Calculated properties

| Formula | Symmetry | Case | Theory | Calculated lowest direct bandgap [eV] | observed |
|---|---|---|---|---|---|
| alpha-quartz SiO2 | P3221 | +0.8% biaxial strain in the (0001) plane | PW91 | 6.454 | unstrained SiO2 (P42/mnm): optical gap 8.75 eV (single crystal, 290 K, optical absorption threshold) |
| Ge2Si | Pmn21 | - | HSE06 hybrid DFT | 1.146 | - |
| Al2TeSe | - | sheet | DFT-LDA | 1.814 | - |
| ordered Hf0.5Zr0.5S2 | Cmmm | - | PW91 | 0.262 | - |
| MgZn3O4 | Pm | +0.75% shear strain between [001] and [100] | PBE0@PBE | 3.848 | Mg0.25Zn0.75O (alloy, wurtzite, P63mc): band gap 3.8 eV (film, 300 K, optical absorption) |
| ordered Ge0.25Si0.75O2 | Cmmm | -1.5% biaxial strain parallel to (010) | DFT (PBE) | 3.904 | - |
| 6H-SZn | P63mc | - | HSE06@PBE | 3.198 | band gap 3.84 eV (6H) |
| cubic CsGeI3 | Pm-3m | - | DFT (PBEsol) | 0.288 | CsGeI3 (R3m): band gap 1.6 eV |